First-principles data

Crystal & Space group & System & Functional & Remark & Result & expt. \\
\hline
AlSiSe & R-3m, #166 & - & DFT (LDA) & without LO-TO splitting & maximum zone-center phonon frequency (no LO-TO splitting) 506 cm⁻¹ & - \\
CdHg₂Zn₂Se₅ & I-4m2, #119 & ε_biax = -2% in the (001) plane & Stillinger-Weber (force field) & without LO-TO splitting & maximum zone-center phonon frequency (no LO-TO splitting) 323 cm⁻¹ & - \\
RbCoSe2 & I-4m2 & - & PET-OMat-S (machine-learned potential) & - & shear modulus (VRH average) 17.34 GPa; VRH Young's modulus 45.08 GPa; elastic stiffness coefficient c11 71.52 GPa; elastic stiffness coefficient c12 19.51 GPa; elastic stiffness coefficient c13 30.66 GPa; elastic stiffness coefficient c33 41.18 GPa & - \\
AgYTe2 & R3m & - & r2SCAN+SOC & - & conduction-band effective mass 2.18 mₑ & - \\
ScAg₄Al & F-43m, #216 & - & SevenNet-0 (machine-learned potential) & - & lowest optical-branch frequency at the BZ center (negative for an imaginary mode) -47.32 cm⁻¹ & - \\
Cd6Se5S & P31m & - & DFT-HSE06 & - & calculated band gap 1.66 eV & - \\
ScAl₄N₅ & I-4m2, #119 & - & DFT-HSE06 & - & calculated band gap 3.78 eV & Sc0.20Al0.80N (wurtzite, P63mc): band gap 5.4 eV (film, optical absorption) \\
NbRuPd & P63/mmc & - & DFT-PBEsol & without LO-TO splitting & maximum zone-center phonon frequency (no LO-TO splitting) 245 cm⁻¹ & - \\